Computed values

Li2O (space group Pn-3m) was studied in PET-OMat-S (machine-learned potential) (remark: without LO-TO splitting), where its ω_max(Γ) equals 722 cm-1. Measurements on Li2O (antifluorite, Fm-3m) find a highest zone-centre phonon of 520 cm⁻¹ (powder, Raman spectroscopy).
Within PBEsol, zincblende BP (remark: without LO-TO splitting) is found to have an ω_max(Γ) of 810 cm-1. In the lab, it shows a highest zone-centre phonon of 794 cm⁻¹ (zinc blende, 300 K, Raman scattering).
NiSi2 (space group Fm-3m) (+2.4% biaxial strain parallel to (001), zero out-of-plane strain) was studied in MACE-MPA-0 (machine-learned potential) (remark: without LO-TO splitting), where its ω_max(Γ) equals 259 cm-1.
calcite-type MgCO3 ((0001) biaxial strain, ε = +2%) was studied in PET-MAD-S 1.6 (machine-learned potential) (remark: without LO-TO splitting), where its ω_max(Γ) equals 1423 cm-1. When unstrained MgCO3 (R-3c) is measured, the highest zone-centre phonon is 1446 cm⁻¹ (single crystal, Raman).
Within PBEsol, Sr2TiIrO6 (space group I4/m) (remark: without LO-TO splitting) is found to have an ω_max(Γ) of 812 cm-1.
Within PET-OMat-S (machine-learned potential), CsCr2P2 (space group I4/mmm) (remark: without LO-TO splitting) is found to have an ω_max(Γ) of 369 cm-1.
Ga3PAs2 (space group Cm) was studied in MACE-MPA-0 (machine-learned potential) (remark: without LO-TO splitting), where its ω_max(Γ) equals 335 cm-1.
Within r2SCAN, rocksalt YS (remark: without LO-TO splitting) is found to have an ω_max(Γ) of 291 cm-1.
GeTi3O8 (space group P312) was studied in GFN1-xTB (tight binding) (remark: without LO-TO splitting), where its ω_max(Γ) equals 883 cm-1.
Within r2SCAN+rVV10, Al3PAs2 (space group I-4m2) (remark: without LO-TO splitting) is found to have an ω_max(Γ) of 437 cm-1.
Within PBEsol, ordered Si0.5Sn0.5 (space group R-3m) ((11-20) biaxial strain, ε = -1%) (remark: without LO-TO splitting) is found to have an ω_max(Γ) of 455 cm-1.
Within r2SCAN, YN (space group P63/mmc) (remark: without LO-TO splitting) is found to have an ω_max(Γ) of 439 cm-1.
Ca2TiNbO6 (space group P4/mmm) was studied in MACE-MPA-0 (machine-learned potential) (remark: without LO-TO splitting), where its ω_max(Γ) equals 611 cm-1.
Within PET-OMat-S (machine-learned potential), In4AuSb5 (space group Cm) (remark: without LO-TO splitting) is found to have an ω_max(Γ) of 159 cm-1.
Within PET-OMAD-S (machine-learned potential), TaNb2WB4 (space group R3m) (remark: without LO-TO splitting) is found to have an ω_max(Γ) of 680 cm-1.
Within LDA, half-Heusler YPtBi (remark: without LO-TO splitting) is found to have an ω_max(Γ) of 169 cm-1.
SnGe2Te3 (space group I4/mmm) was studied in SevenNet-0 (machine-learned potential) (remark: without LO-TO splitting), where its ω_max(Γ) equals 102 cm-1.
Within SevenNet-0 (machine-learned potential), CdZnNI (space group R3m) (remark: without LO-TO splitting) is found to have an ω_max(Γ) of 292 cm-1.
ordered In0.75Ga0.125Al0.125N (space group P3m1) was studied in MACE-MPA-0 (machine-learned potential) (remark: without LO-TO splitting), where its ω_max(Γ) equals 632 cm-1.
V3Fe3Ga2C2 (space group P-4m2) was studied in MACE-MPA-0 (machine-learned potential) (remark: without LO-TO splitting), where its ω_max(Γ) equals 641 cm-1.
B1 HfN was studied in PBE (remark: without LO-TO splitting), where its ω_max(Γ) equals 497 cm-1.
Within PET-MAD-S 1.6 (machine-learned potential), an isolated sheet of CaPb3I8 (remark: without LO-TO splitting) is found to have an ω_max(Γ) of 173 cm-1.
NbW3Se8 (space group P-6m2) (+3% biaxial strain parallel to (0001), zero out-of-plane strain) was studied in GFN1-xTB (tight binding) (remark: without LO-TO splitting), where its ω_max(Γ) equals 295 cm-1.
Within MACE-MPA-0 (machine-learned potential), ZrPtSi (space group Pnma) (remark: without LO-TO splitting) is found to have an ω_max(Γ) of 335 cm-1.